Simulation summary

- BaMg<sub>4</sub>Si<sub>3</sub> in P4/mmm: DFT-r2SCAN V/N 22.8 Å^3/atom; vs observed: volume = 22.90 Å³/atom (293 K, diffraction)
- ordered Ba<sub>0.8</sub>Sr<sub>0.2</sub>O in I4/m: r2SCAN+rVV10 V/N 20.2 Å^3/atom
- TmTa2Fe9 in R-3m: DFT-r2SCAN V/N 13.7 Å^3/atom
- Ca<sub>2</sub>C in P4/mmm: DFT-r2SCAN V/N 28.4 Å^3/atom
- Ca<sub>2</sub>HoTaO<sub>6</sub> in P2<sub>1</sub>/c: r2SCANh V/N 12.9 Å^3/atom
- La<sub>6</sub>Pd<sub>2</sub>Ag in P-31m: DFT-r2SCAN V/N 35.4 Å^3/atom
- HoPt<sub>3</sub> in Pm-3m: DFT-r2SCAN V/N 16.9 Å^3/atom; vs observed: volume = 16.71 Å³/atom (diffraction)
- GaSiO<sub>3</sub> in I4<sub>1</sub>/a: DFT-r2SCAN V/N 15.7 Å^3/atom
- LiRuO<sub>2</sub> in Pnnm: DFT-r2SCAN V/N 8.7 Å^3/atom
- Y<sub>3</sub>FeAl<sub>3</sub>Si<sub>2</sub> in P-62m: DFT-r2SCAN V/N 19.1 Å^3/atom
- NaInSn<sub>2</sub> in P2<sub>1</sub>2<sub>1</sub>2<sub>1</sub>: DFT-r2SCAN V/N 30.0 Å^3/atom
- SrPdIn<sub>2</sub> in Cmcm: optB86b-vdW V/N 24.4 Å^3/atom
- BiPdSbO6 in P312: DFT-r2SCAN V/N 13.2 Å^3/atom
- Sr<sub>2</sub>Au in Pnnm: DFT-r2SCAN V/N 41.6 Å^3/atom
- Sc2AlSi in Amm2: DFT-r2SCAN V/N 19.6 Å^3/atom
- YIrO<sub>4</sub> in P2<sub>1</sub>/c: DFT-r2SCAN V/N 12.1 Å^3/atom